Calculated properties

tantalum carbide (space group P-62m, hexagonal), on the lattice of TaN by PBEsol → average nearest-neighbor distance 2.116 Å, avg. NN distance at the C site (5 neighbors) 2.130 Å
cadmium metastannate (space group R32, rhombohedral) by HSE06@PBE → computed VBM–CBM gap 2.03 eV [measured: CdSnO3 (Pnma): optical gap = 3.0 eV (at an unstated temperature)]
LiVOS (space group P3m1, trigonal) by PBE → cell volume per atom 11.6 Å³ per atom
CuAu-ordered silver indium selenide, +3% biaxial strain in the (110) plane by PBEsol → cell length a 4.174 Å, unit-cell edge length c 6.335 Å, ρ 5.744 g cm⁻³, average nearest-neighbor distance 2.619 Å, shortest Se nearest-neighbour distance 2.617 Å, d_max from Se to its first coordination shell 2.622 Å [measured: unstrained AgInSe2 (chalcopyrite, I-42d): density = 5.81 g/cm³ (X-ray)]
ordered SnSe0.5Te0.5 (space group R-3m, rhombohedral), +3% uniaxial strain along [1-100] by PET-OMat-S (machine-learned potential) → ΔE vs. the undeformed cell 2.918 meV per atom, uniaxial stress σ (positive in tension) 1.060 GPa
delta-tantalum nitride (space group Fm-3m, cubic) by PET-OMat-S (machine-learned potential) → bulk modulus K 297 GPa [measured: TaN (phase not stated): bulk modulus = 288 GPa]
normal spinel magnesium orthotitanate (space group Fd-3m, cubic) by MACE-MPA-0 (machine-learned potential) → cell volume per atom 10.9 Å³ per atom
ordered In0.5Al0.5Sb (space group P-4m2, tetragonal), at 8 GPa by r2SCAN+D3(BJ) (remark: without LO-TO splitting) → highest Γ-point phonon frequency 360 cm^-1